DFT results

MACE-MPA-0 (machine-learned potential) predicts that Ga5Al7 [C2/m, no. 12] (remark: without LO-TO splitting) has an ω_max(Γ) of 229 cm^-1.
WC gives the (0 1 0) surface of W5Ag [Cmmm, no. 65] (13.9 Å thick film) a work function φ of 3.9 eV.
rVV10 predicts that Nb substituting for Si in 1T-SiTe2 [P-3m1] (1 in 18) has a substitution energy of -0.9 eV.
r2SCAN+SOC gives a neutral carbon interstitial in Ba3Pt7Sn2 [C2/m, no. 12] (relative to the pure elements, supercell of 36 atoms) (remark: doubtful: it includes the strain energy of another functional's geometry) a formation energy E_f of 1.5 eV.
DFT (PBEsol) gives the (10-10) surface of Nb2Mn3Al [P63/mmc] (12.5 Å film) a magnetic moment of 0.4 μB/atom.
r2SCAN meta-GGA gives the (1 1 0) surface of WCo2Al [P4/mmm, no. 123] (5.7 Å thick film) a work function φ of 4.8 eV.
optPBE-vdW predicts that substitutional titanium on the manganese site in L12 MnNi3 [Pm-3m, no. 221] (1-in-8 replacement) (remark: doubtful: it includes the strain energy of another functional's geometry) has a substitution energy of -1.4 eV.
DFT-LDA gives K2NaBP2 [C2/m] a volume per atom of 25 Å³ per atom. In experiments on it, the volume is 27.16 Å³/atom (diffraction).
HSE06+D3(BJ) predicts that a neutral sulfur-on-tellurium antisite defect (next to 1 S, 3 Sb and 2 Te) in InSb3S2Te4 [P1, no. 1] (relative to the pure elements, supercell of 30 atoms) (remark: doubtful: it includes the strain energy of another functional's geometry) has a formation energy E_f of -0.3 eV.
WC gives the (1 1 0) surface of CrMn2Si [P4/mmm, no. 123] (7.9 Å thick film) (remark: doubtful: it includes the strain energy of another functional's geometry) a γ_surf of 2.7 J m-2.
r2SCAN+D3(BJ)-ATM predicts that N substituting for O in MgCdZn2O4 [I-4] (1 in 16) (remark: doubtful: it includes the strain energy of another functional's geometry) has a substitution energy of 4.9 eV.
r2SCAN meta-GGA gives the (110) surface of Rh5CuAl4 [P4/mmm] (6.3 Å film) a γ_surf of 2.2 J m-2.